Task: estimate the rev-vdW-DF2 result for Fe2P in P-62m.
Answer: mean atomic volume 11 A^3/atom
When Fe2P (P-62m) is measured, the volume is 11.42 Å³/atom (85 K, diffraction).

Task: estimate the HSE06+D3 result for pyrite-type MnSe2 in Pa-3 (remark: D3 may have made this false).
Answer: mean atomic volume 21 A^3/atom
When it is measured, the volume is 22.02 Å³/atom (diffraction).

Task: estimate the revPBE+D3 result for TmAu2 in I4/mmm.
Answer: mean atomic volume 19 A^3/atom
Experimentally, it has a volume of 19.69 Å³/atom (diffraction).

Q: What does revPBE+D3 give for cubic perovskite CaRbF3?
A: The mean atomic volume is 18 A^3/atom.
Experimentally, it has a volume of 17.56 Å³/atom (diffraction).